C54 TiSi2 (space group Fddd); WC; V/N: 13.9 Å3/atom; vs measured: volume 14.14 Å³/atom (diffraction)
Zr$_{2}$Nb$_{3}$N$_{5}$ (space group R$\bar{3}$m, #166), under 20 GPa pressure; PET-OMat-S (machine-learned potential); V/N: 10.7 Å3/atom